{"compound": "zinc-blende indium nitride", "system": "+2% strain applied along the [111] axis", "method": "GFN1-xTB (tight binding)", "remark": "without LO-TO splitting", "highest-frequency Γ mode without LO–TO splitting [cm⁻¹]": 422, "lab value": "InN (F-43m): highest zone-centre phonon = 457 cm⁻¹ (film, Raman scattering)"}
{"compound": "YAlGa₂N₄", "space_group": "Pm", "method": "PBE", "remark": "without LO-TO splitting", "highest-frequency Γ mode without LO–TO splitting [cm⁻¹]": 697}
{"compound": "ZnInGaTe₄", "space_group": "C2", "method": "PET-OMat-S (machine-learned potential)", "remark": "without LO-TO splitting", "highest-frequency Γ mode without LO–TO splitting [cm⁻¹]": 198}
{"compound": "wurtzite gallium phosphide", "system": "biaxial ε∥ = -1.5%, (0001) plane", "method": "PBEsol", "remark": "without LO-TO splitting", "highest-frequency Γ mode without LO–TO splitting [cm⁻¹]": 372, "lab value": "unstrained GaP (zinc blende, F-43m): highest zone-centre phonon = 367 cm⁻¹ (Raman spectroscopy)"}
{"compound": "In₂Ga₃As₅", "space_group": "R3m", "method": "GFN1-xTB (tight binding)", "remark": "without LO-TO splitting", "highest-frequency Γ mode without LO–TO splitting [cm⁻¹]": 259, "lab value": "In0.4Ga0.6As (alloy, F-43m): highest zone-centre phonon = 260 cm⁻¹ (far-infrared reflectivity)"}
{"compound": "NiAs-type titanium arsenide", "space_group": "P6₃/mmc", "method": "PBEsol", "remark": "without LO-TO splitting", "highest-frequency Γ mode without LO–TO splitting [cm⁻¹]": 283}
{"compound": "anatase titanium dioxide", "system": "-2% strain applied along the [001] axis", "method": "rigid-ion Morse (force field)", "remark": "without LO-TO splitting", "highest-frequency Γ mode without LO–TO splitting [cm⁻¹]": 771, "lab value": "unstrained TiO2 (anatase, I41/amd): highest zone-centre phonon = 639 cm⁻¹ (powder, Raman)"}
{"compound": "wurtzite magnesium oxide", "space_group": "P6₃mc", "method": "PBEsol", "remark": "without LO-TO splitting", "highest-frequency Γ mode without LO–TO splitting [cm⁻¹]": 526, "lab value": "MgO (rocksalt, Fm-3m): highest zone-centre phonon = 401 cm⁻¹ (powder, IR absorption)"}
{"compound": "B₂NP", "space_group": "P6̄m2", "system": "2 GPa", "method": "GFN1-xTB (tight binding)", "remark": "without LO-TO splitting", "highest-frequency Γ mode without LO–TO splitting [cm⁻¹]": 1375}
{"compound": "Mn₂FePtZn₄", "space_group": "Pmmm", "method": "PET-OMat-S (machine-learned potential)", "remark": "without LO-TO splitting", "highest-frequency Γ mode without LO–TO splitting [cm⁻¹]": 241}
{"compound": "β-silicon nitride", "space_group": "P6₃/m", "system": "-3% strain applied along the [11̄00] axis", "method": "vdW-DF-cx", "remark": "without LO-TO splitting", "highest-frequency Γ mode without LO–TO splitting [cm⁻¹]": 1050, "lab value": "unstrained Si3N4 (P63/m): highest zone-centre phonon = 1047 cm⁻¹ (Raman)"}
{"compound": "PtZnOSe", "space_group": "R3m", "method": "PET-OMat-S (machine-learned potential)", "remark": "without LO-TO splitting", "highest-frequency Γ mode without LO–TO splitting [cm⁻¹]": 476}
{"compound": "alpha-lithium aluminate", "system": "+2% (0001) biaxial strain, out-of-plane dimension fixed", "method": "SevenNet-0 (machine-learned potential)", "remark": "without LO-TO splitting", "highest-frequency Γ mode without LO–TO splitting [cm⁻¹]": 641}
{"compound": "4H-silver", "method": "PBEsol", "remark": "without LO-TO splitting", "highest-frequency Γ mode without LO–TO splitting [cm⁻¹]": 180}
{"compound": "phosphorus pentafluoride (PF₅)", "space_group": "I4/m", "method": "PBE+D3(BJ)", "remark": "without LO-TO splitting", "highest-frequency Γ mode without LO–TO splitting [cm⁻¹]": 924}
{"compound": "LiBSe₂", "space_group": "P3m1", "system": "+3% (0001) biaxial strain, out-of-plane dimension fixed", "method": "MACE-MPA-0 (machine-learned potential)", "remark": "without LO-TO splitting", "highest-frequency Γ mode without LO–TO splitting [cm⁻¹]": 642}